Computed values

formula  symmetry  system  method  remark  result  experiment
tetragonal Ca3EuO4  P4/mmm  -  DFT-r2SCAN  -  largest atomic moment 6.58 μB; magnetisation 0.71 T; size of the spin polarisation at Fermi level 93 %; lead of parallel spins over the best other order 1 meV per magnetic atom  -
Na2Ag3SbO8  R-3  -  DFT-r2SCAN  -  volume 14 Å³/atom  -
cubic FeRuSi2  Fm-3m  -  DFT-PBE  -  net magnetic moment 0.0 μB/atom  -
tetragonal LaCdSbO  P4/nmm  -  DFT-HSE06  -  calculated band gap 1.4 eV  -
LiCuMnS2  P-4m2  -  DFT-PBE  -  volume 18 Å³/atom  -
orthorhombic Ba2Zn3  Fdd2  -  DFT-r2SCAN  -  formation energy -0.1 eV/atom  -
double perovskite Sr2CdTeO6  -  -  DFT-r2SCAN  -  density 6.16 g/cm³; energy above competing phases -31 meV/atom; cohesive energy 4.57 eV/atom  -
monoclinic Tm(OH)2Cl  P21/m  -  optB86b-vdW  -  volume 11 Å³/atom  volume 11.73 Å³/atom (140 K, diffraction)
orthorhombic Na5Ni6As6  Cmm2  -  DFT-r2SCAN  -  formation energy -0.4 eV/atom  -
orthorhombic CsLi2Mn3Sn3  Cmmm  -  DFT-r2SCAN  -  formation energy 0.4 eV/atom  -
tetragonal CsMnCrF6  P4122  -  a study of an altermagnet's splitting in HSE06 (with r2SCAN+U's k-mesh correction)  from a coarse k-mesh  mean altermagnetic splitting in HSE06 0.026 eV  -
tetragonal Cs2Ba4Si2O8(O2)  I4/m  -  DFT-r2SCAN  -  calculated least direct gap 3.75 eV  -
wurtz-kesterite Li2ZnSnSe4  -  -  DFT-r2SCAN  -  net magnetic moment 0.0 μB/atom  -
TcO2  Pbcn  -  DFT-r2SCAN  -  net magnetic moment 0.0 μB/atom  -
rhombohedral InF3  R-3c  -  r2SCAN+rVV10  -  volume 14 Å³/atom  volume 15.19 Å³/atom (diffraction)
KSr2Au3Bi3  P63/mcm  -  DFT-r2SCAN  -  volume 31 Å³/atom  -
tetragonal HClO  P41  -  r2SCAN+D4  -  density 1.48 g/cm³; energy above competing phases 178 meV/atom  -
triclinic CuMnF6  P-1  -  DFT-r2SCAN  -  density 4.22 g/cm³; energy above competing phases -63 meV/atom; cohesive energy 3.90 eV/atom  -
Rb2CuCrCl6  P-3m1  -  r2SCAN+U  -  volume 25 Å³/atom  -
monoclinic U2Si  C2/m  no spin  DFT-r2SCAN  -  formation energy -0.3 eV/atom  -
LiNbO3  Fmm2  -  DFT-r2SCAN  -  volume 17 Å³/atom  LiNbO3 (R3c): volume 10.62 Å³/atom (300 K, diffraction)
tetragonal SrWO4  I-42m  -  DFT-r2SCAN  -  density 5.71 g/cm³; energy above competing phases 109 meV/atom; cohesive energy 6.30 eV/atom  SrWO4 (scheelite, I41/a): density 6.354 g/cm³
Rb2InAlH4  Pmma  -  DFT-r2SCAN  -  electronic permittivity by r2SCAN 5.14  -
orthorhombic YAcS3  Cmcm  -  DFT-r2SCAN  -  density 5.32 g/cm³; energy above competing phases -6 meV/atom; cohesive energy 5.80 eV/atom  -
orthorhombic Cs2ZrO3  Cmcm  -  DFT-PBE  -  volume 22 Å³/atom  -
MnAs2O6  P-31m  -  DFT-r2SCAN  -  largest atomic moment 4.30 μB; magnetisation 0.00 T; lead of parallel spins over the best other order -6 meV per magnetic atom  -
monoclinic LaZrBO5  C2/c  -  DFT-PBE  -  density 5.34 g/cm³; energy above competing phases 165 meV/atom; cohesive energy 7.08 eV/atom  -
tetragonal HfTa4C4N  I4/m  -  DFT-r2SCAN  -  net magnetic moment 0.0 μB/atom  -
cubic Cs2LiCeI6  Fm-3m  -  r2SCAN+U  -  volume 45 Å³/atom  -
trigonal AcHfTaO6  P312  -  DFT-r2SCAN  -  formation energy -3.6 eV/atom  -
monoclinic AgCrPS5  C2/m  -  r2SCAN+rVV10  -  volume 21 Å³/atom  -
orthorhombic Hf2Os2Ir4B  Imm2  -  DFT-r2SCAN  -  net magnetic moment 0.0 μB/atom  -